Calculated properties

formula & space group & case & theory & remark & enthalpy of formation [eV atom⁻¹] & expt. \\
\hline
BiAlS₃ & P3m1 & - & PBE+D3(BJ) & - & -0.73 & - \\
Ag3Au & P-3m1 & - & PBEsol & - & -0.02 & - \\
BiSbI₆ & R3̄ & - & PBE+D3(BJ) & - & -0.74 & - \\
CaEu & P-6m2 & - & r2SCAN & - & -0.03 & - \\
As₂O₃ & Fdd2 & nanosheet, 1-layer & r²SCAN+D3(BJ) & - & -1.25 & - \\
In2GaAl9N12 & P31m & - & PET-MAD-S 1.6 (machine-learned potential) & - & -1.26 & - \\
Cu₂InAlO₄ & P2/m & - & r²SCAN+D3(BJ) & doubtful: it includes the strain energy of another functional's geometry & -1.78 & - \\
BiSbSe₂Te & P2/m & - & LDA & - & -0.20 & - \\
Al3P2As & P3m1 & - & PBE+D3(BJ) & doubtful: it includes the strain energy of another functional's geometry & -0.52 & - \\
GaAl₂N₃ & Cm & - & r2SCAN & doubtful: it includes the strain energy of another functional's geometry & -1.35 & - \\
TiS₂ & P3̄m1 & nanosheet, 1-layer & PBE+D3(BJ) & - & -1.32 & - \\
W₃SiC₄ & P4̄3m & - & PBEsol & - & 0.49 & - \\
Cu₂O & Pn3̄m & - & PBEsol & - & -0.41 & formation enthalpy = -168.6 kJ/mol, or -0.5825 eV/atom (cuprite, 298 K) \\
CdIn2Se4 & P-42m & - & r2SCAN & - & -0.73 & - \\
ZrTi₃Ge₄Si₄ & C222 & - & AM05 & doubtful: it includes the strain energy of another functional's geometry & -0.60 & - \\
HfSnSi₂O₈ & P1 & - & MACE-MPA-0 (machine-learned potential) & - & -2.67 & - \\
ScAl3O6 & P-3m1 & - & SevenNet-l3i5 (machine-learned potential) & - & -3.07 & - \\
Hg2SiO4 & Fddd & sheet, 1 layer & PBE+D3(BJ) & - & -1.17 & - \\
SiSe2 & Fdd2 & - & LDA & - & -0.38 & SiSe2 (Ibam): formation enthalpy = -180 kJ/mol (298 K, thermochemical tables) \\
Mg₃Zn₂O₅ & I4/mmm & - & PBE & - & -2.12 & - \\
PtCoGeSi & P4mm & - & PET-OMat-S (machine-learned potential) & - & -0.30 & - \\
Si₂CO₂ & I4̄m2 & nanosheet, 1-layer & PBE+D3(BJ) & - & -1.54 & - \\
Li₂BaSrF₆ & P4/mmm & - & LDA & doubtful: it includes the strain energy of another functional's geometry & -3.89 & - \\
GeHf₂N₄ & P2₁/m & - & PET-MAD-S 1.6+D3(BJ) (machine-learned potential) & - & -1.21 & - \\